Computed values

compound; space group; system; method; remark; result; experiment
NaY₃S₃TeSe; No. 174; -; DFT (PBEsol); -; hole conductivity effective mass (directional harmonic mean) 0.746 m₀; -
Cd₆Se₅Te; No. 146; uniaxial strain ε = +1% along [0001]; DFT (PBEsol); -; "lattice constant a 7.514 Å; lattice parameter c 21.56 Å; ρ_calc 5.656 g/cm³; mean NN distance 2.654 Å; shortest bond length from Te to its first coordination sphere 2.785 Å; largest Te–ligand distance in the first coordination shell 2.791 Å"; -
CoZrP₂; No. 129; uniaxially strained by +3% along [001], zero transverse strain; MACE-MPA-0 (machine-learned potential); -; "strain-induced change in total energy 8.026 meV atom⁻¹; axial stress under uniaxial loading (tensile positive) 6.100 GPa"; -
rutile (titania); -; uniaxial strain ε = +1% along [001]; DFT (PBEsol); -; "strain-induced change in total energy 1.247 meV atom⁻¹; axial stress under uniaxial loading (tensile positive) 3.769 GPa"; -
AlGaMgO4; R3m; at 3 GPa; DFT (PBEsol); without LO-TO splitting; highest optical phonon frequency at Γ 724 1/cm; -
ZrSi₂N₄; No. 160; +3.6% isotropic strain within the (0001) plane; PET-OMat-S (machine-learned potential); -; "strain-induced change in total energy 28.69 meV atom⁻¹; mean in-plane stress σ∥ (positive = tensile) 9.442 GPa"; -
W2SSe3; -; sheet, +0.8% uniaxial strain in its plane, at right angles to a shortest lattice vector; HSE06@PBE; -; calculated electronic band gap 2.0 eV; -
LuYCo₄; No. 216; ferromagnetic configuration; WC; -; "mean density of states in a window of roughly ±0.2 eV centred on EF 1.178 states/eV per atom; spin polarization around the Fermi energy -65.11 %; largest atomic spin magnetic moment 1.123 μB"; -
ScBN2; R3m; on the lattice of InBN2; GW (G0W0@PBE); -; calculated electronic band gap 3.5 eV; -
Au₄In₃Sn; No. 25; (010) biaxial strain, ε∥ = +3%, ε⊥ = 0; PET-OMat-S (machine-learned potential); -; "strain-induced change in total energy 15.90 meV atom⁻¹; mean in-plane stress σ∥ (positive = tensile) 3.521 GPa"; -
Sc₂GaAlO₆; No. 187; -; DFT (PBEsol); -; "hole conductivity effective mass (directional harmonic mean) 1.135 m₀; polycrystalline shear modulus in the Voigt-Reuss-Hill approximation 91.94 GPa; E_VRH 238.7 GPa; C11 308.8 GPa; C12 153.7 GPa"; -
anhydrite (calcium sulphate); -; -2.4% isotropic strain within the (001) plane; HSE06@PBE; -; calculated electronic band gap 8.3 eV; -
Y₂TaNbO₈; No. 115; -1% isotropic strain within the (100) plane; DFT (PBEsol); -; calculated electronic band gap 2.0 eV; -
Ga₅AlP₃As₃; No. 8; uniaxial strain ε = -2% along [100]; PET-OMat-S (machine-learned potential); -; cell volume per atom 22 Å³/atom; -
InGaBiBr; No. 186; -; HSE06@PBE; doubtful: the step to a band edge, which was taken from another method's bands, may not hold here; calculated smallest direct gap 0.210 eV; -
MgCdGe₂P₄; No. 82; +1.2% isotropic strain within the (001) plane; DFT (PBEsol); -; lattice strain Δd/d0 of the (001) planes -1.563 %; -
ScSbSeSTe; -; sheet; DFT-LDA; doubtful; valence band maximum below the vacuum level 6.3 eV; -
SnGe₃Te₄; No. 160; -; r2SCAN meta-GGA; -; cell volume per atom 30 Å³/atom; -
Ge5SiN8; F-43m; -3% biaxial strain in the (001) plane, other dimensions held; HSE06@PBE; -; calculated electronic band gap 3.2 eV; -
B1 sodium bromide; -; -; GW (G0W0@PBE); -; calculated smallest direct gap 6.403 eV; band gap = 7.1 eV
KYS₂; No. 166; external pressure of 3 GPa; DFT (PBE); -; relative volume variation -5.830 %; -
CrTi2HfN4; Pmmm; -1% biaxial strain in the (001) plane; DFT (PBEsol); -; magnetic moment per atom 0.2 Bohr magnetons per atom; -
Mg₃Cd; No. 221; uniaxial strain ε = +0.8% along [001]; DFT (PBEsol); -; cell volume per atom 21 Å³/atom; -
magnesium metagermanate (MgGeO₃); No. 12; +1.5% isotropic strain within the (001) plane; HSE06@PBE; -; calculated smallest direct gap 4.325 eV; unstrained MgGeO3 (Pbca): optical gap = 5.68 eV (polycrystal, 295 K, diffuse reflectance)